## BaCaRh2H6 in P4/mmm
r2SCAN results
D_calc: 6.00 g/cc
energy relative to competing phases: 44 meV/atom
cohesive energy E_c: 3.48 eV atom⁻¹
D(E_F): 0.18 per eV per atom

## Na2CaSiO4 in I-4
r2SCAN results
high-frequency dielectric constant: 2.52
wavenumber of the lowest optical phonon at the Γ point: 147 cm-1
ω_max(Γ) with LO–TO splitting: 947 cm-1

## BaP₃ in C2/m
HSE06 results
computed minimum direct energy gap: 1.29 eV

## BaMg₂Si₂ in I4/mmm
r2SCAN results
volume per atom: 23.8 Å³/atom
expt.: volume = 23.98 Å³/atom (diffraction)

## FeTe2 in Pa-3
HSE06 results
computed bandgap energy: 0.00 eV
expt.: FeTe2 (Pnnm): band gap = 0.35 eV (electrical transport)

## CaCu₂Al₃ in P6/mmm
r2SCAN+rVV10 results
total magnetic moment per atom: 0.00 μ_B/atom

## CuC₄N₃ in P1̄
r2SCAN+D4 results
formation enthalpy: 0.46 eV atom⁻¹

## Pt₂CuZn in P4/mmm
phonons alone in PBEsol, at 300 K results
electron mean free path λ (300 K): 21.2 nm

## iron tetraphosphide in C2/c
r2SCAN, of the electrons alone results
refractive index (RI): 4.009
optical birefringence: 0.349

## Pt4Zn5Ge3 in P-42m
anisotropic Eliashberg theory in r2SCAN results
anisotropic Migdal–Eliashberg critical temperature T_c calculated with r²SCAN: 3.5 K

## LiPtAs in F4̄3m
r2SCAN results
formation enthalpy: -0.55 eV atom⁻¹

## MgSb₂ in P3̄m1
r2SCAN results
volume per atom: 27.5 Å³/atom